Calculations on Nb1 Si6 V1 W1 in Fmm2 with rev-vdW-DF2 yield a volume of 13.9 Å³ per atom.

With MACE-MPA-0 (machine-learned potential), we obtain for Co1 Fe1 Mn1 Ni1 in P2/m ((001) in-plane biaxial strain of -1.5%) a volume of 10.9 Å³ per atom.

With DFT (PBEsol), we obtain for Sc2 Se2 Te2 Zn1 in C2 a volume of 30.1 Å³ per atom.

Calculations on Ag1 Co1 O2 in P4/mmm with MACE-MPA-0 (machine-learned potential) (remark: not the ground state; doubtful: it relaxed to a cell whose proportions differ from the given one's by over 8%) yield a volume of 11.3 Å³ per atom.

With MACE-MPA-0 (machine-learned potential), we obtain for Cr1 O6 W1 in P4/mmm a volume of 13.6 Å³ per atom.

Calculations on hexagonal diamond Sn in P63/mmc with DFT (PBE) yield a volume of 36.4 Å³ per atom. Measurements on Sn (I41/amd) find a volume of 27.06 Å³/atom (298 K, diffraction).

Calculations on Cd1 O7 V2 Zn1 in C2 with PET-OMat-S (machine-learned potential) yield a volume of 13.8 Å³ per atom.

Calculations on 1T-TiSe2 in P-3m1 with PBE+D3(BJ) yield a volume of 20.5 Å³ per atom. Measurements on it find a volume of 21.60 Å³/atom (diffraction).

Calculations on Cd2 Hg1 Se1 Te2 in P3m1 with SevenNet-l3i5 (machine-learned potential) yield a volume of 34.4 Å³ per atom.

With r2SCAN meta-GGA, we obtain for Cd1 O6 Sc2 Sn1 in P6̄m2 (at 6 GPa) a volume of 12.6 Å³ per atom.

Calculations on KH in Fm-3m with r2SCAN meta-GGA yield a volume of 22.4 Å³ per atom. As measured, it has a volume of 23.15 Å³/atom (diffraction).

With r2SCAN meta-GGA, we obtain for rock-salt AlP in Fm-3m a volume of 16.1 Å³ per atom.

Calculations on PbSnSSe in P4/mmm (+1% uniaxial strain along [110]) with LAK yield a volume of 29.0 Å³ per atom.

With EAM (force field), we obtain for Ni2 Pd1 in C2/c ((010) in-plane biaxial strain of -0.8%) a volume of 12.3 Å³ per atom.

With PET-MAD-S 1.6 (machine-learned potential), we obtain for ZrPtGe in F-43m a volume of 19.6 Å³ per atom. As measured, ZrPtGe (Pnma) has a volume of 16.91 Å³/atom (295 K, diffraction).

Calculations on B1 Li1 Se2 in Cm (at 15 GPa) with DFT (PBEsol) yield a volume of 14.4 Å³ per atom.

Calculations on In1 Lu1 Pd1 in P6̄2m ((0001) in-plane biaxial strain of -2%) with PET-MAD-S 1.6 (machine-learned potential) yield a volume of 20.5 Å³ per atom.

Calculations on Hf1 O8 Sn2 Ti1 in P3m1 (+1.5% uniaxial strain parallel to [0001]) with DFT (PBEsol) yield a volume of 28.4 Å³ per atom.

With DFT-LDA, we obtain for ordered ZnSe₀.₅Te₀.₅ in P3m1 a volume of 24.6 Å³ per atom.

With MACE-MPA-0 (machine-learned potential), we obtain for Mg1 Mn4 O8 in F4̄3m a volume of 11.7 Å³ per atom.

Calculations on O6 Sr2 Ti1 Zr1 in I4/m (-1% uniaxial strain parallel to [001]) with PET-MAD-S 1.6 (machine-learned potential) yield a volume of 12.8 Å³ per atom.

With SCAN, we obtain for CrWN2 in P-3m1 (remark: doubtful) a volume of 9.1 Å³ per atom.

Calculations on N2 O1 Si1 Ti1 in P2₁ with DFT (PBE) yield a volume of 14.4 Å³ per atom.

Calculations on Mg2Cd2ZnHgTe6 in P1 with PET-OMAD-S (machine-learned potential) yield a volume of 32.9 Å³ per atom.

With MACE-MPA-0 (machine-learned potential), we obtain for ordered Ga₀.₅Al₀.₅P in P3m1 (at 20 GPa) a volume of 17.8 Å³ per atom.

Calculations on B2 MgAg ((001) in-plane biaxial strain of +3%) with PW91 yield a volume of 19.0 Å³ per atom. Experiment gives unstrained MgAg (Pm-3m) a volume of 17.64 Å³/atom (diffraction).

Calculations on Al1 Bi2 Mn1 O6 in Amm2 with CHGNet 0.3.0 (machine-learned potential) yield a volume of 12.5 Å³ per atom.

Calculations on ordered Hf₀.₅Ti₀.₅N in P6̄m2 with DFT (PBEsol) yield a volume of 10.7 Å³ per atom.

Calculations on Zn2SSe in Pmn21 with PBE+D3(BJ) yield a volume of 21.1 Å³ per atom.

With BLYP, we obtain for hcp Fe in P63/mmc (remark: doubtful) a volume of 10.5 Å³ per atom. As measured, Fe (Im-3m) has a volume of 11.70 Å³/atom (8 K, diffraction).

With PET-OMat-S (machine-learned potential), we obtain for cubic K2PtBr6 in Fm-3m a volume of 32.8 Å³ per atom. Experimentally, it has a volume of 30.80 Å³/atom (diffraction).

With DFT (PBEsol), we obtain for SrZn2Ge2 in I4/mmm (-1% uniaxial strain along [100]) a volume of 19.7 Å³ per atom.